MACE-MPA-0+D3(BJ) (machine-learned potential) predicts that Ba2ZrSnO6 (space group P4/mmm) has a B0 of 147 GPa.
rev-vdW-DF2 gives PbS (space group I4/mmm, tetragonal) a B0 of 57 GPa. In experiments on PbS (Fm-3m), the bulk modulus is 52 GPa.
MACE-MPA-0 (machine-learned potential) gives PdPtCoFe (space group Pmmm, orthorhombic) a B0 of 197 GPa.
EAM (force field) predicts that Ti3CuAl2 (space group P2/m) has a B0 of 100 GPa.
PET-OMat-S (machine-learned potential) gives CdHgSeTe (space group Amm2, orthorhombic) a B0 of 40 GPa.
MACE-MPA-0 (machine-learned potential) predicts that TiCsOSe (space group Pmm2, orthorhombic) (remark: doubtful: it relaxed to a cell whose proportions differ from the given one's by over 8%) has a B0 of 33 GPa.
DFT (PBE) predicts that chalcopyrite InLiSe2 has a B0 of 31 GPa.
DFT (LDA) gives PbSiO3 (space group Pm-3m, cubic) (on the lattice of PbGeO3) a B0 of 143 GPa. Experimentally, unstrained PbSiO3 (P2/c) has a bulk modulus of 52 GPa (synchrotron X-ray diffraction in a diamond anvil cell with helium).
DFT (PBE) predicts that Al3As2Sb (space group P3m1, trigonal) has a B0 of 59 GPa.
DFT (PBEsol) predicts that TiSiC2 (space group P63mc) has a B0 of 187 GPa.
GFN1-xTB (tight binding) gives Pb4HgSeTe4 (space group R3m) a B0 of 89 GPa.
PET-MAD-S 1.6 (machine-learned potential) gives B2 AuZn (space group Pm-3m) a B0 of 100 GPa. In experiments on it, the bulk modulus is 138.4 GPa (single crystal, from measured elastic constants).
DFT (r2SCAN) predicts that TlCa2Li (space group Fm-3m, cubic) has a B0 of 29 GPa.
DFT (PBE) predicts that ordered Sn0.25Si0.75 (space group R3m, rhombohedral) (on the lattice of GeSi3) has a B0 of 113 GPa.
MACE-MPA-0 (machine-learned potential) gives VNb4Ta3C4 (space group P3m1, trigonal) a B0 of 263 GPa.
PET-OMat-S (machine-learned potential) gives Sc3BSn (space group Pm-3m, cubic) (on the lattice of Sc3BPb) a B0 of 81 GPa.